- V7Cr6 [R-3m], +3% biaxial strain in the (0001) plane: r²SCAN volume per atom 13.0 Å³/atom
- C12H4I4O2S4 [P-1]: DFT-LDA volume per atom 14.8 Å³/atom; vs experimental value: volume = 17.76 Å³/atom (300 K, diffraction)
- Ga2Co3Ni3 [Pmmm], +1.2% biaxial strain in the (001) plane: CHGNet 0.3.0 (machine-learned potential) volume per atom 11.5 Å³/atom
- K2SiAsP [Ima2], -2.4% uniaxial strain along [001]: HSE volume per atom 28.2 Å³/atom
- Al3Li7 [C2/m]: GGA-PBEsol volume per atom 15.9 Å³/atom
- BaFe2SnO6 [P4/mmm]: GGA-PBEsol volume per atom 11.2 Å³/atom
- AlFe3SiGe [P4/nmm]: PET-OMat-S (machine-learned potential) volume per atom 11.4 Å³/atom
- Sr2GeS3 [C2/c]: GGA-PBEsol volume per atom 24.8 Å³/atom
- PbLa2Se3 [P-3m1]: r²SCAN volume per atom 29.1 Å³/atom
- HgAg2SiS4 [Pmn21]: GGA-PBEsol volume per atom 21.7 Å³/atom
- Ga2In5As7 [R3m]: SG4 volume per atom 26.6 Å³/atom
- C4H6N4O3S2 [P-1], at 2 GPa: PET-MAD-S 1.6+D3(BJ) (machine-learned potential) volume per atom 9.5 Å³/atom; vs experimental value: C4H6N4O3S2 (P-1) at ambient pressure: volume = 10.81 Å³/atom (100 K, diffraction)
- CdAgSbS4 [I-4]: HSE volume per atom 27.4 Å³/atom
- ordered GaTe0.5S0.5 [P3m1], P3m1 order with 17% unlike pairs: HSE06+D3 volume per atom 26.3 Å³/atom
- In4CuIr3La2 [P-4m2]: r²SCAN volume per atom 22.0 Å³/atom
- Ni3PdTi2ZrP4 [Pm], -1.5% biaxial strain in the (001) plane: GGA-PBEsol volume per atom 13.6 Å³/atom
- AlHgZr2 [I4/mmm]: PET-OMat-S (machine-learned potential) volume per atom 20.4 Å³/atom
- CdCu2SiSe2Te2 [C2], -1% uniaxial strain along [001]: HSE volume per atom 25.3 Å³/atom
- Li10SiP2S12 [P42mc]: MACE-MPA-0 (machine-learned potential) volume per atom 19.6 Å³/atom
- SnTiS2Se2 [P-3m1]: HSE06+D3 volume per atom 23.1 Å³/atom
- ordered GaP0.75Sb0.25 [I-42m]: GGA-PBEsol volume per atom 21.9 Å³/atom
- CuHg7 [I4/mmm]: HSE volume per atom 22.8 Å³/atom
- Ga2AsBi [I-42d], at 3 GPa: AM05 volume per atom 26.1 Å³/atom
- Ta6ON5 [I4/mmm]: SevenNet-0 (machine-learned potential) volume per atom 12.8 Å³/atom